Formula  Symmetry  System  Functional  Remark  Result  expt.
tetragonal KNbO$_{3}$  P4mm  uniaxially strained by -2% along [001]  SevenNet-l3i5 (machine-learned potential)  -  volume 13.5 Å³/atom  unstrained KNbO3 (P4mm): volume 12.98 Å³/atom (diffraction)
RbBiSTe  R3m  -  hybrid DFT (HSE06)  -  volume 33.5 Å³/atom  -
trigonal LaLuCu$_{2}$O$_{4}$  P$\bar{3}$m1  -  DFT (r2SCAN)  without LO-TO splitting  highest zone-center phonon 728 cm-1  -
cubic Ar  Pm$\bar{3}$n  under 6 GPa  r²SCAN+D3(BJ)  doubtful: two programs disagree under rVV10  lowest optical phonon at the zone centre (negative if imaginary) 61.77 cm⁻¹  -
Zr6WPt  I4/mmm  -  DFT-PBEsol  without LO-TO splitting  highest zone-center phonon 201 cm-1  -
rhombohedral Cu$_{3}$S$_{2}$Se  R3m  -  DFT-PBEsol  -  elastic constant C33 150.8 GPa; elastic constant C44 16.95 GPa; Poisson's ratio (Hill average) 0.416; longitudinal speed of sound in a polycrystal 4.623 km/s; transverse speed of sound in a polycrystal 1.756 km/s; elastic Debye temperature 227.6 K  -
YLuAt6  Amm2  -  rev-vdW-DF2  doubtful: it includes the strain energy of another functional's geometry  formation energy -1.30 eV/atom  -
tetragonal Na$_{2}$InGaS$_{4}$  I$\bar{4}$  -  AK13  -  mean electronic relative permittivity 3.603; long-wavelength refractive index (mean over directions) 1.898; birefringence (extraordinary less ordinary index) 0.003  -
hexagonal NaRbTe  P$\bar{6}$2m  -  hybrid DFT (HSE06)  -  calculated band gap 1.67 eV  -
Cd3Zn2Sn  P4/mmm  -  BEEF-vdW  -  volume 22.2 Å³/atom  -
triclinic IBr$_{3}$  P$\bar{1}$  under 1 GPa  SCAN+rVV10  -  volume 32.1 Å³/atom  -
tetragonal SrZn$_{2}$CdGa  I4mm  -  DFT-PBEsol  -  elastic constant C33 84.90 GPa; elastic constant C44 19.47 GPa; Drude plasma energy (mean over directions) 5.695 eV; Drude plasma energy (in the basal plane) 5.570 eV; Drude plasma energy (along c) 5.936 eV; resistivity times mean free path, ρλ (mean over directions) 12.26 10⁻¹⁶ Ω m²  -